Computed values

Compound & Symmetry & System & Method & Remark & Result & experiment \\
\hline
SrO3 & Aea2 & at 15 GPa & DD-PBE0 & - & theoretical band gap 6.44 eV & - \\
YAlO3 & Pnma & +2.4% uniaxial strain along [100], other dimensions held & DD-r2SCANH & - & theoretical band gap 8.61 eV & - \\
LiCdN & R3m, rhombohedral & - & PET-OMat-S (machine-learned potential) & without LO-TO splitting & highest zone-center phonon frequency 1826 cm⁻¹ & - \\
ZrAlSb₂ & Amm2, orthorhombic & - & GGA-PBEsol & - & Poisson's ratio (Hill average) 0.258; longitudinal speed of sound in a polycrystal 4.793 km/s; transverse speed of sound in a polycrystal 2.739 km/s; elastic Debye temperature 322.4 K & - \\
HfAu₂CuZn₂ & C2/m, monoclinic & - & HSEsol & - & volume 16.0 Å³ per atom & - \\
FeCd₂Ag & P4/mmm, tetragonal & ε_biax = +1% in the (001) plane & r²SCAN & - & density of states within about 0.2 eV of the Fermi level 0.490 states/eV per atom; mean Fermi velocity 6.046 10⁵ m/s; spin polarisation near the Fermi level -42.52 %; largest spin moment on one atom 3.040 μB; energy relative to the unstrained cell 0.792 meV/atom; mean in-plane stress, positive in tension 0.414 GPa & - \\
ZnIn₂SiN₄ & I4̄2m, tetragonal & - & HSE06 & - & theoretical smallest direct gap 2.286 eV & - \\
WCoCu & Imm2 & - & r²SCAN & - & lowest optical phonon at the zone centre (negative if imaginary) 133.7 cm⁻¹ & - \\
Ir2InGe & P4/mmm & - & GGA-PBEsol & - & elastic constant C13 154.2 GPa; elastic constant C33 321.6 GPa; elastic constant C44 32.32 GPa; Poisson's ratio (Hill average) 0.384; longitudinal speed of sound in a polycrystal 4.287 km/s; transverse speed of sound in a polycrystal 1.864 km/s & - \\
Y₂CoGe₃ & Cm, monoclinic & - & GGA-PBEsol & - & formation energy -0.72 eV per atom & - \\
SrCu₂ & Fd3̄m, cubic & - & SevenNet-l3i5 (machine-learned potential) & without LO-TO splitting & highest zone-center phonon frequency 137 cm⁻¹ & - \\
PtRh₂Al₄ & Cmmm, orthorhombic & - & GGA-PBEsol & - & bulk modulus 176 GPa & - \\
ordered MgMo₀.₅W₀.₅Se₄ & C2, monoclinic & - & optB88-vdW & doubtful: it includes the strain energy of another functional's geometry & formation energy -0.50 eV per atom & - \\
Ba₂PdSe & R3̄m, rhombohedral & - & MACE-MPA-0 (machine-learned potential) & - & lowest optical phonon at the zone centre (negative if imaginary) 62.31 cm⁻¹ & - \\
wurtzite cadmium sulphide & - & applied [0001]–[11̄00] shear of +0.75% & PET-OMat-S+D3(BJ) (machine-learned potential) & without LO-TO splitting & highest zone-center phonon frequency 297 cm⁻¹ & CdS (F-43m): highest zone-centre phonon 246 cm⁻¹ (film, 4.1 nm, 100 K, in situ resonant Raman) \\
Hf₂ZrTa₃Cu₂ & I4mm, tetragonal & - & BEEF-vdW & - & theoretical band gap 0.00 eV & - \\
Nb₂Ru & I4/mmm, tetragonal & - & r²SCAN & - & theoretical band gap 0.00 eV & - \\
Zn2TeSe & Cm & +1.6% biaxial strain in the (001) plane & HSE06 & - & theoretical band gap 2.09 eV & unstrained ZnSe0.5Te0.5 (alloy, F-43m): band gap 2.12 eV \\
ScSnSbTe₄ & R3m, rhombohedral & - & r2SCAN+rVV10 & - & volume 31.4 Å³ per atom & - \\
ZnPd₂Cu & Fm3̄m, cubic & ε_biax = -1.6% in the (110) plane & GGA-PBEsol & - & volume 13.0 Å³ per atom & - \\
PbBi₂TiO₆ & R3, rhombohedral & with the lattice vectors of PbBi₂ZrO₆ & HSE06 & - & lowest optical phonon at the zone centre (negative if imaginary) 54.29 cm⁻¹ & - \\
Ba₃InN₃ & P6₃/m, hexagonal & - & PET-OMat-S+D3(BJ) (machine-learned potential) & - & shear modulus (Hill average) 29.21 GPa; Young's modulus (Hill average) 73.98 GPa; elastic constant C11 95.28 GPa; elastic constant C12 32.97 GPa; elastic constant C13 32.13 GPa; elastic constant C33 90.04 GPa & - \\
K₆Hg₃O & C2/m, monoclinic & under 2 GPa pressure & LDA & - & volume 28.3 Å³ per atom & - \\
orthorhombic perovskite potassium niobium oxide & - & ε_biax = -1.2% in the (001) plane & MACE-MPA-0 (machine-learned potential) & - & energy relative to the unstrained cell 3.390 meV/atom; mean in-plane stress, positive in tension -3.330 GPa & - \\